Within MS1, alpha-titanium(III) oxide is found to have a ΔHf of -3.03 eV per atom. In experiments on it, the formation enthalpy is -1520.9 kJ/mol (β, 298 K).

GeSiC (I-4m2) was studied in r²SCAN+D3(BJ), where its ΔHf equals 0.31 eV per atom.

Within MS1, rhombohedral O2ScSn (R-3m, rhombohedral) (remark: doubtful: it includes the strain energy of another functional's geometry) is found to have a ΔHf of -2.57 eV per atom.

monoclinic BaBr2H (P2/m, monoclinic) was studied in DFT-PBEsol, where its ΔHf equals -1.80 eV per atom.

orthorhombic CoNbP (Pnma, orthorhombic) was studied in DFT-HSE06 (remark: doubtful: it includes the strain energy of another functional's geometry), where its ΔHf equals -0.81 eV per atom.

Within PET-MAD-S 1.6 (machine-learned potential), tetragonal Ru3Ti4W (P4/mmm, tetragonal) is found to have a ΔHf of -0.64 eV per atom.

cubic AgAlScZn (F-43m, cubic) was studied in optPBE-vdW (remark: doubtful: it includes the strain energy of another functional's geometry), where its ΔHf equals -0.33 eV per atom.

orthorhombic GeO4Si (Pmmm, orthorhombic) was studied in DFT-HSE06, where its ΔHf equals -2.23 eV per atom.

Cs2PoCl2Br4 (I4/mmm) was studied in DFT-PBEsol, where its ΔHf equals -1.36 eV per atom.

Within DFT-r2SCAN, low quartz (silica) is found to have a ΔHf of -3.06 eV per atom. Measurements on it find a formation enthalpy of -217.75 kcal/mol (α-quartz, 298 K, fluorine bomb calorimetry).

Within DFT-PBEsol, TaIr5 (Cmmm) is found to have a ΔHf of -0.41 eV per atom.

Within DFT-PBEsol, Fe3S4 (C2/m) (remark: doubtful: it relaxed to a cell whose proportions differ from the given one's by over 8%) is found to have a ΔHf of -0.57 eV per atom.

hexagonal C2MgSSc4 (P-6m2, hexagonal) was studied in DFT-PBEsol, where its ΔHf equals -0.90 eV per atom.

Within DFT-r2SCAN, tetragonal cadmium diarsenide (CdAs2) (P4_12_12, tetragonal) is found to have a ΔHf of -0.15 eV per atom. Experiment gives CdAs2 (I4122) a formation enthalpy of -23.4 kJ/mol, or -0.0808 eV per atom (by electromotive force measurements).

Within r²SCAN+D3(BJ), a nanosheet of trigonal AlAsSSi (P3m1, trigonal) (1 ML) is found to have a ΔHf of -0.54 eV per atom.

tetragonal Hf2N4NbZr (I-4m2, tetragonal) was studied in PET-OMAD-S (machine-learned potential), where its ΔHf equals -1.76 eV per atom.